Si(111) with mixed Br/CN/I termination (1/3 ML each) under −2% strain
functional: DFT-PBEsol
grafting energy: -0.433 eV per site

SiO2(0.7 nm)/HfO2(2.3 nm)/ZrN heterostructure having 1 Ti and 1 Zr in its capping plane, 3 atom(s) missing from its oxygen plane, 4 missing from its contact plane and 3 O incorporated in its second plane
functional: Tsu-Esaki tunnelling with the PBEsol/HSE06 barrier and PBEsol band mass
log10 of the gate leakage: -3.86 A/cm²

H3CO–Si(NH)–O–Si(O)–OCH3 dimer under +2% strain
functional: DFT-PBE
strain and crowding energy: 1.01 eV per dimer
ionisation energy: 3.60 eV

BSe [R3m]
functional: r²SCAN+rVV10
calculated band gap of a free layer: 2.96 eV

V2CN [R-3m]
functional: r²SCAN+rVV10
formation energy: -0.92 eV/atom

orthorhombic LiY2Ru(001) [Amm2, orthorhombic]
functional: r²SCAN+rVV10
surface energy: 1.07 J/m2

Mo5As4 [I4/m]
functional: DFT (r2SCAN)
magnetic moment: 0.00 μB/atom

hexagonal NaCuSe [P63/mmc, hexagonal]
functional: hybrid DFT (HSE06)
calculated least direct gap: 1.15 eV

Zr3Nb2GaSi3 [P63/mcm], (10-10) surface
functional: DFT (r2SCAN)
surface energy: 1.96 J/m2

tetragonal BaAl3 [I41/amd, tetragonal]
functional: DFT (r2SCAN)
volume: 26.2 Å³/atom

monoclinic NbMoO5Cl [P21/m, monoclinic]
functional: r²SCAN+rVV10
formation energy: -2.29 eV/atom

CrO3 [Ama2]
functional: r²SCAN+U
volume: 14.7 Å³/atom
observed: volume 14.71 Å³/atom (diffraction)

Tl in Ag at 620 °C and −1.5 GPa
functional: VASP (PBE)
remark: positive pressure is hydrostatic tension
solute-vacancy binding energy: 0.189 eV
exchange barrier: 0.259 eV
attempt frequency: 1.16 THz
log10 of the solute's D in cm²/s: -10.01

orthorhombic Nd3CuAl5 [Imma, orthorhombic], H interstitial defect (H_i)
functional: DFT (r2SCAN)
remark: 4f moments left out
binding energy of one added H atom: 0.08 eV
volume that one added H atom takes up: 3.7 Å³
change of the cell's net moment with one H atom added: 0.00 μB

tetragonal Ir3Ge5Si2 [I4/mmm, tetragonal]
functional: DFT (r2SCAN)
magnetic moment: 0.00 μB/atom

monoclinic RhB3S3 [Cm, monoclinic]
functional: DFT (r2SCAN)
bulk modulus: 154 GPa

LuTaOs2 [Fm-3m], (110) surface
functional: DFT (r2SCAN)
surface energy: 2.50 J/m2

tetragonal Ta2Pt(001) [P4/nmm, tetragonal]
functional: DFT (r2SCAN)
surface energy: 2.05 J/m2

H in W with 20 ppm Ti at 320 °C
functional: our DFT code (LDA)
trap's binding energy: 0.299 eV
log10 of the apparent D in m²/s: -8.331
log10 of the apparent Sieverts' constant in mol/(m³ Pa^½): -6.16
log10 of the permeability in mol/(m s Pa^½): -14.50

KYS2 [R-3m]
functional: DFT (r2SCAN)
density: 3.08 g/cm³
cohesive energy: 4.91 eV/atom

orthorhombic La2Ni2In [Cmmm, orthorhombic]
functional: DFT-PBE
volume: 23.4 Å³/atom

trigonal SrTiTeO6(0001) [P312, trigonal], against: Si
functional: r²SCAN+rVV10
ionisation energy by the slab's functional: 5.04 eV
electron affinity by the slab's functional: 1.95 eV

trigonal Sn17GeSe36 [P-3m1, trigonal]
functional: r²SCAN+rVV10
volume: 26.2 Å³/atom

HfO2: monoclinic HfO2 with 2 Al and 2 H added, and 2 Hf and 1 O removed, in charge state +2, structure eabda3
functional: our DFT code (PBEsol)
energy from the start: -0.53 eV

NbVIn2C [R3m]
functional: DFT (r2SCAN)
formation energy: -0.36 eV/atom

F–Si(O)(O)–O–Si–NH2 surface dimer (ε = +0.5%)
functional: DFT-PBE
strain and crowding energy: 0.12 eV per dimer

orthorhombic BaZn2O3 [Cmc21, orthorhombic]
functional: DFT (r2SCAN)
magnetic moment: 0.00 μB/atom

NC–Si(NH)–Si–H dimers at +1.5% strain
functional: Quantum ESPRESSO (PBE, equivalent core)
N 1s shift: -1.49 eV
Si 2p shift of the left atom: 0.71 eV
Si 2p shift of the right atom: -0.05 eV

hexagonal Tb2NiN [P63/mmc, hexagonal]
functional: DFT-PBEsol
density: 9.36 g/cm³
states at Fermi level: 0.71 per eV per atom

HfCu2Si2 [P4/nmm]
functional: DFT (r2SCAN)
magnetic moment: 0.00 μB/atom

tetragonal CsPb2Cl5
functional: r²SCAN+rVV10
density: 5.08 g/cm³
energy above competing phases: -20 meV/atom
cohesive energy: 3.40 eV/atom

fergusonite lanthanum orthoniobate
functional: DFT (r2SCAN)
density: 5.85 g/cm³
energy above competing phases: -84 meV/atom
cohesive energy: 7.05 eV/atom
observed: density 5.906 g/cm³ (monoclinic, powder, X-ray density, XRD unit cell)